Computed values

Formula & Symmetry & Case & Functional & Volume [Å³ per atom] & measured \\
\hline
ordered Mg$_{0.75}$Cd$_{0.25}$ & #194 & - & r²SCAN & 21.4 & - \\
Y$_{3}$BC$_{3}$ & #123 & - & r²SCAN & 15.3 & - \\
Ni$_{2}$HfTe$_{2}$ & #166 & - & r²SCAN & 22.3 & - \\
cadmium metaarsenate (CdAs$_{2}$O$_{6}$) & #12 & - & r2SCAN+rVV10 & 13.2 & CdAs2O6 (P-31m): volume = 10.91 Å³/atom (293 K, diffraction) \\
Rb$_{2}$PdTeO$_{5}$ & #11 & - & PBE & 22.7 & - \\
Cr$_{2}$PuO$_{7}$ & #36 & - & r²SCAN & 11.7 & - \\
BaAgF$_{6}$ & #2 & - & r2SCAN+rVV10 & 14.0 & - \\
EuBe(BF4)F3 & R3m & - & r²SCAN & 12.6 & - \\
cubic CsVF$_{3}$ & - & - & HSE06 & 15.8 & - \\
LiPd2Sn & Fm-3m & - & PBE & 16.0 & volume = 15.36 Å³/atom (diffraction) \\
vacancy-ordered double perovskite caesium hafnium chloride & - & - & PBE & 34.5 & - \\
KCuHg(CN)$_{3}$ & #12 & - & r2SCAN+rVV10 & 17.9 & - \\
TaRuIrSi & #36 & - & r²SCAN & 14.5 & - \\
InNbI6 & R-3 & - & r2SCAN+rVV10 & 36.1 & - \\
MgHg2 & Pnma & - & PBE & 22.9 & MgHg2 (I4/mmm): volume = 21.60 Å³/atom (diffraction) \\
AuCa$_{2}$N & Cmcm & - & r²SCAN & 19.7 & volume = 19.89 Å³/atom (diffraction) \\
Sr4HgCdSn2 & R-3m & - & r²SCAN & 32.8 & - \\
BeBCN$_{3}$ & #4 & - & r²SCAN & 7.9 & - \\
Ca$_{2}$PbI$_{6}$ & #148 & - & r2SCAN+rVV10 & 41.0 & - \\
K$_{2}$MgPb & #129 & - & r²SCAN & 43.9 & - \\
Ba$_{3}$MgPa$_{2}$O$_{9}$ & #8 & - & r²SCAN & 16.0 & - \\
SrCa$_{2}$MoO$_{6}$ & #146 & non-spin-polarized & r²SCAN & 14.2 & - \\
Cs2CdGeI6 & R3m & - & r²SCAN & 42.9 & - \\
MnSbF$_{8}$ & #2 & - & r²SCAN & 13.4 & - \\
ScCrCo$_{6}$C & #216 & - & PBE & 10.9 & - \\
KPt$_{2}$Te$_{2}$ & #139 & - & PBE & 26.8 & - \\
RuGa2 & I4/mmm & - & r²SCAN & 14.0 & - \\
SrZn$_{2}$Ge$_{2}$ & #164 & - & r²SCAN & 22.7 & - \\
HgZrF$_{6}$ & #98 & - & r²SCAN & 12.5 & - \\
aluminium arsenite (AlAsO$_{3}$) & #148 & - & r²SCAN & 13.1 & - \\
Li2FeH5 & Cmcm & - & PBE & 6.6 & - \\
Cr3GeN & Cmcm & - & r²SCAN & 12.3 & Cr3GeN (P-421m): volume = 11.59 Å³/atom (diffraction) \\